Computed values

Ga$_2$Ru [#70] / PBE0 / lattice parameter a 4.721 angstrom / unit cell dimension b 8.162 angstrom / unit cell dimension c 8.674 angstrom [experimental value: a = 8.19, c = 8.712 Å (orthorhombic TiSi2 type, ceramic, powder XRD, on the paper's own axes)]
BaHo$_2$O$_5$Zn [#62] / PBE0 / lattice parameter a 12.265 angstrom / unit cell dimension b 5.676 angstrom / unit cell dimension c 7.041 angstrom [experimental value: a = 7.071, b = 12.342, c = 5.712 Å (orthorhombic green phase (BaY2CuO5 type), (Pbnm setting, x-ray powder Rietveld refinement, on the paper's own axes)]
green phase BaCuHo$_2$O$_5$ / r2SCANh / lattice parameter a 12.073 angstrom / unit cell dimension b 5.623 angstrom / unit cell dimension c 7.094 angstrom [experimental value: a = 12.182, b = 5.663, c = 7.134 Å (diffraction, on the paper's own axes)]
YAG (Al$_5$O$_{12}$Y$_3$) [#230] / vdW-DF-cx / lattice parameter a 12.014 angstrom [experimental value: a = 12.002 Å (garnet)]
mcconnellite (CrCuO$_2$) / AM05 / lattice parameter a 2.898 angstrom / unit cell dimension c 17.284 angstrom [experimental value: a = 2.977, c = 17.111 Å (delafossite 3R, 300 K, hexagonal setting, powder XRD)]
hcp Gd / r2SCAN+D3 / lattice parameter a 3.608 angstrom / unit cell dimension c 5.851 angstrom [experimental value: a = 3.64, c = 5.78 Å (hexagonal)]
NiSc [#221] / revTPSS / lattice parameter a 3.130 angstrom [experimental value: a = 3.171 Å (diffraction)]
Cl$_5$KPb$_2$ [#14] / revTPSS (remark: it relaxed far from the starting structure) / lattice parameter a 8.903 angstrom / unit cell dimension b 7.950 angstrom / unit cell dimension c 12.625 angstrom / lattice angle β 89.95 °
GdFeO3-type BaS$_3$Zr / r2SCAN / lattice parameter a 7.129 angstrom / unit cell dimension b 10.025 angstrom / unit cell dimension c 7.039 angstrom [experimental value: a = 7.056, b = 9.962, c = 6.996 Å (distorted perovskite (GdFeO3 type), single crystal, 100 K, Pnma setting, single-crystal X-ray diffraction, on the paper's own axes)]
BaO$_5$Y$_2$Zn [#62] / RPBE / lattice parameter a 12.524 angstrom / unit cell dimension b 5.799 angstrom / unit cell dimension c 7.224 angstrom [experimental value: a = 7.07, b = 12.337, c = 5.709 Å (orthorhombic green phase (BaY2CuO5 type), (Pbnm setting, x-ray powder Rietveld refinement, on the paper's own axes)]
tetragonal ClLaO / r2SCAN / lattice parameter a 4.129 angstrom / unit cell dimension c 6.952 angstrom [experimental value: a = 4.109, c = 6.865 Å (PbFCl type)]
Cs$_2$Hg$_6$S$_7$ [#102] / revPBE / lattice parameter a 14.613 angstrom / unit cell dimension c 4.326 angstrom [experimental value: a = 13.958, c = 4.159 Å (tetragonal)]